formula & symmetry & system & experiment & theory & remark & result \\
\hline
RhCo$_{11}$ & Pmm2, No. 25 & 15 GPa & - & PBEsol & - & lattice parameter a 2.448 Å; cell parameter along the b axis 11.75 Å; c 4.215 Å; density 10.29 g/cc; ⟨d$_{NN}$⟩ 2.386 Å; shortest Co–neighbor distance in the first coordination shell 2.366 Å \\
ScCd$_{2}$ & P6/mmm, No. 191 & 3 GPa & - & r2SCAN & - & lattice parameter a 4.767 Å; density 7.205 g/cc; ⟨d$_{NN}$⟩ 2.888 Å; average Cd-site bond length (11 nearest neighbors) 3.056 Å \\
Tb$_{7}$Cr$_{4}$B$_{9}$ & C2/m, No. 12 & - & - & PBE & - & lattice parameter a 12.30 Å; cell parameter along the b axis 5.204 Å; c 12.06 Å; ∠(a, c) of the conventional cell 115.1 degrees \\
MgZnO$_{2}$ & R-3m, No. 166 & -0.75% (0001) biaxial strain & - & PBE & - & lattice parameter a 3.019 Å; c 14.88 Å; density 5.162 g/cc; ⟨d$_{NN}$⟩ 2.127 Å; shortest Mg–neighbor distance in the first coordination shell 2.115 Å; longest Mg bond length in the first coordination shell 2.115 Å \\
ScAl$_{3}$O$_{6}$ & P-3m1, No. 164 & -2% (0001) biaxial strain & - & PBEsol & - & lattice parameter a 3.054 Å; c 11.75 Å; density 3.885 g/cc; ⟨d$_{NN}$⟩ 1.882 Å; shortest Al–neighbor distance in the first coordination shell 1.763 Å; longest Al bond length in the first coordination shell 1.994 Å \\
Ga2Al2AsSb3 & R3m & -0.5% biaxial strain in the (0001) plane & - & PBEsol & - & lattice parameter a 4.249 Å; c 41.89 Å; density 4.819 g/cc; ⟨d$_{NN}$⟩ 2.577 Å; shortest As–neighbor distance in the first coordination shell 2.462 Å; longest As bond length in the first coordination shell 2.556 Å \\
CdCl2-type NiCl2 & R-3m & - & a = 3.465, c = 17.304 Å (single crystal, single-crystal X-ray diffraction), density 3.6 g/cm³ & rev-vdW-DF2 & - & lattice parameter a 3.449 Å; c 16.96 Å; density 3.694 g/cc; ⟨d$_{NN}$⟩ 2.384 Å; shortest Ni–neighbor distance in the first coordination shell 2.384 Å; longest Ni bond length in the first coordination shell 2.384 Å \\
D022 VNi$_{3}$ & I4/mmm, No. 139 & 4 GPa & VNi3 (D0_22, I4/mmm) at ambient pressure: a = 3.54, c = 7.22 Å & PBE & - & lattice parameter a 3.507 Å; c 7.173 Å; density 8.545 g/cc; ⟨d$_{NN}$⟩ 2.480 Å; shortest Ni–neighbor distance in the first coordination shell 2.480 Å; longest Ni bond length in the first coordination shell 2.508 Å \\
LiSbSe$_{2}$ & Cm, No. 8 & +1.5% (001) biaxial strain & - & LDA & - & lattice parameter a 5.701 Å; cell parameter along the b axis 5.698 Å; c 5.609 Å; density 5.226 g/cc; ⟨d$_{NN}$⟩ 2.622 Å; shortest Sb–neighbor distance in the first coordination shell 2.539 Å \\
WAg & Cmmm, No. 65 & - & - & PBEsol & - & lattice parameter a 3.019 Å; cell parameter along the b axis 4.390 Å; c 4.864 Å; density 15.03 g/cc; ⟨d$_{NN}$⟩ 2.664 Å; minimum distance from W to any other atom 2.664 Å \\
CuInW$_{2}$O$_{8}$ & C2/c, No. 15 & - & a = 9.658, b = 11.65, c = 4.986 Å (X-ray diffraction, on the paper's own axes) & PBEsol & - & lattice parameter a 9.545 Å; cell parameter along the b axis 11.63 Å; c 4.979 Å; density 8.100 g/cc; ⟨d$_{NN}$⟩ 1.899 Å; ∠(a, c) of the conventional cell 91.62 degrees \\
zirconium(IV) oxide (ZrO$_{2}$) & Pbcn, No. 60 & - & ZrO2 (baddeleyite, P21/c): density 5.85 g/cm³ & PBEsol & - & lattice parameter a 4.859 Å; cell parameter along the b axis 5.827 Å; c 16.07 Å; density 5.397 g/cc; ⟨d$_{NN}$⟩ 2.076 Å; minimum distance from Zr to any other atom 2.033 Å \\
Bi2SbFe3O9 & C2/m & - & - & PBE+U & - & lattice parameter a 17.94 Å; cell parameter along the b axis 7.877 Å; c 5.625 Å; ∠(a, c) of the conventional cell 108.1 degrees \\
Au$_{3}$CuSn$_{4}$ & C2/m, No. 12 & -1% (001) biaxial strain & - & PBE & - & lattice parameter a 13.17 Å; cell parameter along the b axis 4.341 Å; c 7.596 Å; density 10.41 g/cc; ⟨d$_{NN}$⟩ 2.750 Å; shortest Cu–neighbor distance in the first coordination shell 2.632 Å \\
Sc$_{2}$TaNbSe$_{6}$ & R3, No. 146 & +2% (0001) biaxial strain & - & PBE & - & lattice parameter a 6.447 Å; c 19.27 Å; density 6.016 g/cc; ⟨d$_{NN}$⟩ 2.666 Å; shortest Ta–neighbor distance in the first coordination shell 2.654 Å; longest Ta bond length in the first coordination shell 2.658 Å \\
TlInSSe & P4/mmm, No. 123 & - & - & PBE & - & lattice parameter a 4.167 Å; c 5.837 Å; density 7.048 g/cc; ⟨d$_{NN}$⟩ 2.919 Å; shortest Tl–neighbor distance in the first coordination shell 2.919 Å; longest Tl bond length in the first coordination shell 2.947 Å \\
Ag$_{2}$AlInTe$_{4}$ & I-4, No. 82 & +1.6% (001) biaxial strain & - & r2SCAN & - & lattice parameter a 6.545 Å; c 12.19 Å; density 5.519 g/cc; ⟨d$_{NN}$⟩ 2.707 Å; shortest Al–neighbor distance in the first coordination shell 2.642 Å; longest Al bond length in the first coordination shell 2.642 Å \\
layered lithium niobite & - & -3.6% uniaxial deformation along [0001] & unstrained LiNbO2 (P63/mmc): a = 2.921, c = 10.459 Å (diffraction) & PBEsol & - & lattice parameter a 2.900 Å; c 10.01 Å; density 6.008 g/cc; ⟨d$_{NN}$⟩ 2.076 Å; shortest Li–neighbor distance in the first coordination shell 2.062 Å; longest Li bond length in the first coordination shell 2.062 Å \\
MgZn & P6$_{3}$/mmc, No. 194 & +2.4% uniaxial deformation along [0001] & - & PBE & - & lattice parameter a 5.271 Å; c 9.199 Å; density 4.038 g/cc; ⟨d$_{NN}$⟩ 2.783 Å; shortest Zn–neighbor distance in the first coordination shell 2.568 Å; longest Zn bond length in the first coordination shell 2.779 Å \\
Cd$_{2}$SeTe & P-4m2, No. 115 & -2.4% (001) biaxial strain & - & PBEsol & - & lattice parameter a 4.351 Å; c 6.477 Å; density 5.841 g/cc; ⟨d$_{NN}$⟩ 2.681 Å; shortest Se–neighbor distance in the first coordination shell 2.649 Å; longest Se bond length in the first coordination shell 2.649 Å \\
VSnS$_{4}$ & P3m1, No. 156 & +0.5% (0001) biaxial strain & - & PBE+D3(BJ) & - & lattice parameter a 3.488 Å; c 11.36 Å; density 4.134 g/cc; ⟨d$_{NN}$⟩ 2.472 Å; shortest V–neighbor distance in the first coordination shell 2.408 Å; longest V bond length in the first coordination shell 2.414 Å \\
Pb$_{2}$Se$_{2}$VO$_{8}$Cl & P2$_{1}$, No. 4 & 6 GPa & Pb2Se2VO8Cl (monoclinic) at ambient pressure: density 5.926 g/cm³ (calculated from X-ray cell); Pb2Se2VO8Cl (P21): a = 8.333, b = 5.317, c = 10.71 Å (single crystal, 293 K, single-crystal X-ray diffraction, on the paper's own axes) & r2SCAN & - & lattice parameter a 8.027 Å; cell parameter along the b axis 5.200 Å; c 10.32 Å; density 6.486 g/cc; ⟨d$_{NN}$⟩ 1.893 Å; shortest O–neighbor distance in the first coordination shell 1.645 Å \\
Cr$_{2}$VAs$_{2}$I$_{2}$ & C2/m, No. 12 & +1% (001) biaxial strain & - & PBEsol & - & lattice parameter a 13.60 Å; cell parameter along the b axis 3.839 Å; c 6.737 Å; density 5.863 g/cc; ⟨d$_{NN}$⟩ 2.553 Å; shortest As–neighbor distance in the first coordination shell 2.450 Å \\
KO$_{4}$Br & I4$_{1}$/a, No. 88 & - & - & PBEsol & - & lattice parameter a 5.524 Å; c 13.06 Å; density 3.051 g/cc; ⟨d$_{NN}$⟩ 1.850 Å \\
SnZrO$_{3}$ & R3m, No. 160 & +0.5% (0001) biaxial strain & - & PBEsol & - & lattice parameter a 5.914 Å; c 7.195 Å; density 5.896 g/cc; ⟨d$_{NN}$⟩ 2.067 Å; shortest O–neighbor distance in the first coordination shell 2.027 Å; longest O bond length in the first coordination shell 2.225 Å \\
iron thiophosphate (FePS$_{3}$) & C2/m, No. 12 & -2.4% (001) biaxial strain & FePS3 (C2/m): a = 5.934, b = 10.294, c = 6.709 Å (single crystal, single-crystal XRD, on the paper's own axes); unstrained FePS3 (C2/m): density 3.1 g/cm³ (X-ray density, X-ray diffraction) & rev-vdW-DF2 & not the ground state & lattice parameter a 5.712 Å; cell parameter along the b axis 10.05 Å; c 6.580 Å; density 3.357 g/cc; ⟨d$_{NN}$⟩ 2.103 Å; shortest S–neighbor distance in the first coordination shell 2.019 Å \\
Ni$_{2}$CuSn & P3m1, No. 156 & - & - & PBE & - & lattice parameter a 4.240 Å; c 10.40 Å; density 9.220 g/cc; ⟨d$_{NN}$⟩ 2.566 Å \\
MgAl$_{2}$ZrO$_{6}$ & R32, No. 155 & 6 GPa & - & PBE & - & lattice parameter a 5.106 Å; c 12.47 Å; density 4.697 g/cc; ⟨d$_{NN}$⟩ 1.906 Å; shortest O–neighbor distance in the first coordination shell 1.871 Å; longest O bond length in the first coordination shell 2.010 Å \\
Ta$_{6}$NbC$_{7}$ & R-3m, No. 166 & 3 GPa & - & PBEsol & - & lattice parameter a 3.134 Å; c 53.72 Å; density 13.77 g/cc; ⟨d$_{NN}$⟩ 2.213 Å; shortest Nb–neighbor distance in the first coordination shell 2.224 Å; longest Nb bond length in the first coordination shell 2.224 Å \\
TaNbC$_{2}$ & P-6m2, No. 187 & -2.4% (11-20) biaxial strain & - & PBE & - & lattice parameter a 3.013 Å; c 5.614 Å; density 10.99 g/cc; ⟨d$_{NN}$⟩ 2.235 Å; shortest C–neighbor distance in the first coordination shell 2.234 Å; longest C bond length in the first coordination shell 2.258 Å \\
LuYZrTa & Pmm2, No. 25 & - & - & r2SCAN & - & lattice parameter a 3.254 Å; cell parameter along the b axis 5.146 Å; c 5.893 Å; density 9.022 g/cc; ⟨d$_{NN}$⟩ 3.096 Å; shortest Zr–neighbor distance in the first coordination shell 3.011 Å \\
Pb$_{3}$SnO$_{4}$ & P4mm, No. 99 & - & - & rev-vdW-DF2 & - & lattice parameter a 3.977 Å; c 10.04 Å; density 8.409 g/cc; ⟨d$_{NN}$⟩ 2.302 Å \\